Calculated properties

## Ba3Be4Si4B4O21 (space group Pmn21)
DFT-HSE06 results
calculated E<sub>gap</sub>: 7.65 eV

## LiNbO3-type ZnGeO3 (space group R3c)
DFT-HSE06 results
calculated E<sub>gap</sub>: 3.62 eV

## Ba2 O6 Te1 Zn1 (space group Fm-3m, No. 225)
DFT-HSE06 results
calculated E<sub>gap</sub>: 2.76 eV
expt.: Ba2 O6 Te1 Zn1 (12-layer polytype, R-3m): band gap = 3.52 eV (powder, UV-visible absorption)

## As1 Ga1 H1 I1 (space group P3m1, No. 156)
DFT-HSE06 results
calculated E<sub>gap</sub>: 1.07 eV

## Cs4Al2O4(O2) (space group C2)
r2SCAN0 results
calculated E<sub>gap</sub>: 4.35 eV

## C4 Mg1 Si4 (space group R-3m, No. 166)
DFT-r2SCAN results
calculated E<sub>gap</sub>: 1.87 eV

## chalcopyrite MgSiAs<sub>2</sub>
DFT-HSE06 results
calculated E<sub>gap</sub>: 1.81 eV
expt.: band gap = 1.83 eV

## Ba4 Ca1 Nb2 O12 Sn1 (space group R-3m, No. 166)
DFT-HSE06 results
calculated E<sub>gap</sub>: 4.98 eV

## Bi2 Cl1 Dy1 O4 (space group P4/mmm, No. 123)
DFT-HSE06 results
remark: 4f levels left out
calculated E<sub>gap</sub>: 2.40 eV

## Lu4In2O9 (space group C2/c)
DFT-HSE06 results
calculated E<sub>gap</sub>: 3.71 eV

## F4 Ti1 (space group I4/mmm, No. 139)
DFT-HSE06 results
calculated E<sub>gap</sub>: 5.00 eV

## Ge1 Pb2 Sn1 Te4 (space group Cm, No. 8)
DFT-HSE06 results
calculated E<sub>gap</sub>: 0.79 eV

## Ga2 Te5 (space group I4/m, No. 87)
DFT-HSE06 results
calculated E<sub>gap</sub>: 1.51 eV
expt.: Ga2 Te5 (I4/m): smallest direct gap = 1.36 eV (film, optical absorption corrected for scattering)

## Ag2 Li1 S3 Sb1 Se1 (space group Pmn2<sub>1</sub>, No. 31)
DFT-HSE06 results
calculated E<sub>gap</sub>: 1.50 eV

## Ag2 Hg1 Si1 Te4 (space group Pc, No. 7)
DFT-HSE06 results
calculated E<sub>gap</sub>: 1.15 eV

## Pt2Ga2Al (space group P-3m1)
DFT-r2SCAN results
calculated E<sub>gap</sub>: 0.00 eV

## Ge1 Hg1 S4 Zn1 (space group I-4, No. 82)
TASK results
calculated E<sub>gap</sub>: 2.47 eV

## K1 Mo2 O4 (space group P-1, No. 2)
DFT-HSE06 results
calculated E<sub>gap</sub>: 1.34 eV

## Ba1 Pb1 Se2 (space group I4<sub>1</sub>/amd, No. 141)
DFT-HSE06 results
calculated E<sub>gap</sub>: 2.19 eV

## B2 Ba2 Hg1 O6 (space group C2/m, No. 12)
r2SCAN0 results
calculated E<sub>gap</sub>: 5.19 eV

## Zn8Si18O41(BO3)2 (space group C2)
DFT-HSE06 results
calculated E<sub>gap</sub>: 5.80 eV

## Al1 In15 O24 (space group Aea2, No. 41)
DFT-HSE06 results
calculated E<sub>gap</sub>: 2.34 eV

## Mg1 N4 P2 (space group R-3, No. 148)
DFT-r2SCAN results
calculated E<sub>gap</sub>: 5.26 eV

## B2 Li2 Na2 O5 (space group Cmcm, No. 63)
DFT-HSE06 results
calculated E<sub>gap</sub>: 6.26 eV